Computed values

Ba<sub>2</sub>SnPbO<sub>6</sub> (space group #123) was studied in SevenNet-0 (machine-learned potential), where its wavenumber of the lowest-lying optical phonon at the Brillouin zone centre (negative if imaginary) equals -75.74 cm-1. Within LDA, SrAs<sub>2</sub>O<sub>6</sub> (space group #162) (at p = 2 GPa) is found to have a volume of 12.0 Å^3/atom. Within EAM (force field), TiTaCu<sub>2</sub> (space group #25) (remark: doubtful: it relaxed to a cell whose proportions differ from the given one's by over 8%) is found to have a wavenumber of the lowest-lying optical phonon at the Brillouin zone centre (negative if imaginary) of 14.09 cm-1. Within LDA (VWN), ZrTa<sub>2</sub>C<sub>3</sub> (space group #164) (+3.6% biaxial strain parallel to (0001)) is found to have a density of states within about 0.4 eV of the Fermi energy of 0.292 states/eV per atom. Within GGA-PBEsol, LaYAl<sub>2</sub>O<sub>6</sub> (space group #121) (+2.4% biaxial strain parallel to (001)) is found to have an E<sub>strained</sub> − E<sub>unstrained</sub> of 11.78 meV/atom and an average in-plane stress (tensile positive) of 7.484 GPa. Within HSE06@PBE, ordered MgS<sub>0.5</sub>Se<sub>0.5</sub> (space group #166) (-1.2% biaxial strain parallel to (11-20)) is found to have a theoretical direct band gap of 3.808 eV. Within GGA-PBE, Sc<sub>2</sub>InAlO<sub>6</sub> (space group #146) (in the Sc<sub>2</sub>GaAlO<sub>6</sub> lattice) is found to have a theoretical direct band gap of 4.278 eV. Within GGA-PBEsol, Pb<sub>2</sub>HfSnO<sub>6</sub> (space group #123) (at p = 20 GPa) is found to have a hole eff. mass (directional harmonic avg.) of 0.435 m_e. Within LDA, SiGe (space group P21) is found to have a volume of 18.8 Å^3/atom. Within WC, TaNbP4 (space group Cm) (+3.6% uniaxial strain along [100]) is found to have an E<sub>strained</sub> − E<sub>unstrained</sub> of 21.25 meV/atom and a uniaxial stress (+ tensile, − compressive) of 11.56 GPa. Within GGA-PBEsol, BaGa2As2 (space group P21/c) (-4.5% biaxial strain in the (010) plane, other dimensions held) is found to have a theoretical band gap of 1.13 eV. Hf<sub>2</sub>ZrSiO<sub>8</sub> (space group #121) (in the Hf<sub>2</sub>ZrTiO<sub>8</sub> lattice) was studied in GGA-PBE, where its theoretical direct band gap equals 4.195 eV. Within WC, HfTa3Si4 (space group Pm) is found to have a density of states within about 0.2 eV of the Fermi energy of 0.482 states/eV per atom. As measured, GaAs (F-43m) has a band gap of 1.43 eV (bulk). wurtzite gallium arsenide was studied in r2SCAN+D3(BJ)-ATM, where its theoretical direct band gap equals 1.059 eV. Within r²SCAN, B<sub>4</sub>PAsSb<sub>2</sub> (space group #156) (remark: without LO-TO splitting) is found to have a maximum zone-center phonon frequency (no LO-TO splitting) of 748 cm-1. cubic lead zirconate was studied in HSE03, where its theoretical band gap equals 3.29 eV. Within optB88-vdW, Nb<sub>3</sub>W<sub>2</sub>Mo (space group #156) (ε_[11-20] = +1.6%, uniaxial) is found to have a density of states within about 0.2 eV of the Fermi energy of 0.621 states/eV per atom, an E<sub>strained</sub> − E<sub>unstrained</sub> of 2.557 meV/atom and a uniaxial stress (+ tensile, − compressive) of 2.921 GPa. Ta<sub>5</sub>VC<sub>4</sub> (space group #164) was studied in PET-OMat-S (machine-learned potential), where its volume equals 13.0 Å^3/atom. Within PET-MAD-S 1.6 (machine-learned potential), ordered Ta<sub>0.5</sub>Nb<sub>0.5</sub>N (space group #174) is found to have an enthalpy of formation of -1.37 eV/atom. Co<sub>2</sub>Pt<sub>2</sub>SiGe (space group #187) was studied in GGA-PBEsol, where its magnetic moment equals 0.25 μB per atom. ordered Hf<sub>0.25</sub>Ti<sub>0.75</sub>O<sub>2</sub> (space group #115) was studied in GW (G0W0 from PBEsol), where its theoretical direct band gap equals 3.897 eV. Within GGA-PBE, InScO<sub>3</sub> (space group #156) is found to have a volume of 12.1 Å^3/atom. Experimentally, CuTe (Pmmn) has a formation enthalpy of -23.19 kJ/mol (powder, 298 K, high-speed emf). Within MACE-MPA-0 (machine-learned potential), copper monotelluride (space group #225) (remark: doubtful: it includes the strain energy of another functional's geometry) is found to have an enthalpy of formation of 0.00 eV/atom. Within GGA-PBE, a 2D sheet of WSeTe (uniaxial ε = -0.5% along the shortest lattice translation) is found to have an E<sub>vac</sub> − E<sub>VBM</sub> of 4.78 eV.